{"formula": "TiCu", "sg": "P4/mmm, tetragonal", "xc": "r2SCAN", "remark": "doubtful", "electronic density of states near the Fermi level (within about 0.2 eV) [states/eV per atom]": 0.546, "spin polarization around the Fermi energy [%]": -15.64}
{"formula": "ZrCoSi", "sg": "Pnma, orthorhombic", "xc": "PBE", "largest on-site spin moment [μB]": 0.000}
{"formula": "Zr₃TiPt₄Si₄", "sg": "Pm, monoclinic", "case": "under biaxial strain of -1% in the (001) plane", "xc": "PBEsol", "strain energy Es [meV atom⁻¹]": 3.669, "mean biaxial stress (tension positive) [GPa]": -3.782}
{"formula": "LaYBr₃Cl₃", "sg": "P6̄, hexagonal", "case": "under biaxial strain of +2.25% in the (0001) plane", "xc": "PBE", "average volume per atom [A^3/atom]": 28.8}
{"formula": "NaMnTaO5", "sg": "C2/c", "xc": "PBE+U", "formation energy [eV per atom]": -2.46}
{"formula": "B2 CoFe", "sg": "Pm-3m", "xc": "EAM (force field)", "remark": "without LO-TO splitting", "highest phonon wavenumber at q = 0 (without LO–TO splitting) [1/cm]": 288}
{"formula": "SnWO₅", "sg": "Pm, monoclinic", "case": "under biaxial strain of +0.5% in the (001) plane", "xc": "PBEsol", "lattice parameter along the a axis [Å]": 3.814, "cell length b [Å]": 3.796, "lattice parameter c [Å]": 6.739, "density ρ [g/cm^3]": 6.590, "average nearest-neighbor distance [Å]": 1.898, "distance from oxygen to the closest atom in its first coordination shell [Å]": 1.799}
{"formula": "Pd₂AuAg", "sg": "C2/m, monoclinic", "case": "at p = 10 GPa", "xc": "PBE", "lattice parameter along the a axis [Å]": 9.280, "cell length b [Å]": 2.796, "lattice parameter c [Å]": 4.862, "density ρ [g/cm^3]": 13.83, "average nearest-neighbor distance [Å]": 2.794, "distance from palladium to the closest atom in its first coordination shell [Å]": 2.793}
{"formula": "Ru₂NiSi₆", "sg": "I4/mmm, tetragonal", "xc": "r2SCAN", "average volume per atom [A^3/atom]": 14.2}
{"formula": "RuCu₃", "sg": "P6̄m2, hexagonal", "xc": "r2SCAN", "electronic density of states near the Fermi level (within about 0.2 eV) [states/eV per atom]": 0.697, "mean Fermi velocity ⟨vF⟩ [10⁵ m/s]": 4.757}
{"formula": "V₆GaSn", "sg": "Pm3̄, cubic", "case": "FM ordering", "xc": "PBE", "total magnetic moment per atom [μB/atom]": 0.27}
{"formula": "LaLuF₆", "sg": "P2/m, monoclinic", "case": "uniaxially strained by +2.4% along [010]", "xc": "LDA", "theoretical band gap [eV]": 6.31}
{"formula": "B3 magnesium telluride", "experimental value": "MgTe (P63mc): volume = 33.00 Å³/atom (diffraction)", "xc": "PET-OMat-S (machine-learned potential)", "average volume per atom [A^3/atom]": 34.5}
{"formula": "spinel cobalt rhodite", "case": "under biaxial strain of +2% in the (001) plane", "xc": "PBEsol+U", "remark": "doubtful", "directionally averaged hole effective mass (harmonic mean) [m₀]": 4.308}
{"formula": "HfPt2Te6", "sg": "C2/m", "xc": "PBE", "electronic density of states near the Fermi level (within about 0.2 eV) [states/eV per atom]": 0.300}
{"formula": "Ni₃SnPbS₂", "sg": "R3̄m, rhombohedral", "case": "+3% (0001) biaxial strain, out-of-plane dimension fixed", "xc": "LDA", "electronic density of states near the Fermi level (within about 0.2 eV) [states/eV per atom]": 0.486}
{"formula": "Ga4P2AsSb", "sg": "Cm", "xc": "PBE", "average volume per atom [A^3/atom]": 23.7}
{"formula": "HfZrSe₄", "case": "isolated sheet, uniaxial ε = +2% along the shortest lattice translation", "xc": "PET-MAD-S 1.6 (machine-learned potential)", "strain energy Es [meV atom⁻¹]": 3.133, "in-plane uniaxial stress (+ tensile, − compressive) [N/m]": 1.216}
{"formula": "Zn₆S₂Se₃Te", "sg": "P3m1, trigonal", "xc": "Stillinger-Weber (force field)", "lowest zone-center optical phonon frequency (negative if imaginary) [1/cm]": 37.69}
{"formula": "NbZrCrN₃", "sg": "I4mm, tetragonal", "xc": "SevenNet-0 (machine-learned potential)", "remark": "not the ground state", "second-order elastic constant C44 [GPa]": 53.39, "Poisson's ratio (Voigt–Reuss–Hill average)": 0.341, "vL (polycrystal) [km s⁻¹]": 7.456, "transverse acoustic velocity vT in polycrystalline form [km s⁻¹]": 3.659, "elastic Debye temperature θD [K]": 554.7}
{"formula": "wurtzite indium(III) nitride", "experimental value": "InN (F-43m): highest zone-centre phonon = 457 cm⁻¹ (film, Raman scattering)", "xc": "PET-OMat-S+D3(BJ) (machine-learned potential)", "remark": "without LO-TO splitting", "highest phonon wavenumber at q = 0 (without LO–TO splitting) [1/cm]": 556}
{"formula": "CaCdGeP₂", "sg": "P6₃mc, hexagonal", "xc": "PBEsol", "average volume per atom [A^3/atom]": 22.7}
{"formula": "cubic double perovskite Ba₂BiSbO₆", "xc": "HSE06@PBE", "theoretical band gap [eV]": 2.70}
{"formula": "CrOsO₆", "sg": "P4/mbm, tetragonal", "case": "under biaxial strain of +0.5% in the (001) plane", "xc": "PET-OMat-S (machine-learned potential)", "strain energy Es [meV atom⁻¹]": 0.254, "mean biaxial stress (tension positive) [GPa]": 1.017}
{"formula": "rutile iridium dioxide", "case": "at p = 2 GPa", "experimental value": "IrO2 (P42/mnm) at ambient pressure: volume = 10.68 Å³/atom (diffraction)", "xc": "PET-MAD-S 1.6 (machine-learned potential)", "average volume per atom [A^3/atom]": 10.6}
{"formula": "GaAl3N4", "sg": "Cm", "case": "P3m1 order", "xc": "PET-OMat-S (machine-learned potential)", "average volume per atom [A^3/atom]": 10.9}
{"formula": "Ta3VO10", "sg": "Pm", "xc": "LDA", "formation energy [eV per atom]": -2.99}
{"formula": "Sn₃Si₅", "sg": "C2/c, monoclinic", "xc": "GFN1-xTB (tight binding)", "lowest zone-center optical phonon frequency (negative if imaginary) [1/cm]": 36.77}
{"formula": "Al₃RhN", "sg": "Pm3̄m, cubic", "xc": "PBEsol", "theoretical band gap [eV]": 0.00}
{"formula": "GeSiBi₂Cl₂", "sg": "Pmm2, orthorhombic", "xc": "r²SCAN+D3(BJ)", "lattice parameter along the a axis [Å]": 3.975, "cell length b [Å]": 4.077, "lattice parameter c [Å]": 11.31, "density ρ [g/cm^3]": 5.340, "average nearest-neighbor distance [Å]": 2.483}
{"formula": "strontium orthostannate", "sg": "I4/mmm, tetragonal", "case": "fixed Sr₂TiO₄ cell", "xc": "PBEsol", "εs": 16.6}
{"formula": "HfZrNbN₃", "sg": "I4mm, tetragonal", "case": "under biaxial strain of +3% in the (001) plane", "xc": "r2SCAN", "electronic density of states near the Fermi level (within about 0.2 eV) [states/eV per atom]": 0.373, "strain energy Es [meV atom⁻¹]": 39.70, "mean biaxial stress (tension positive) [GPa]": 17.45}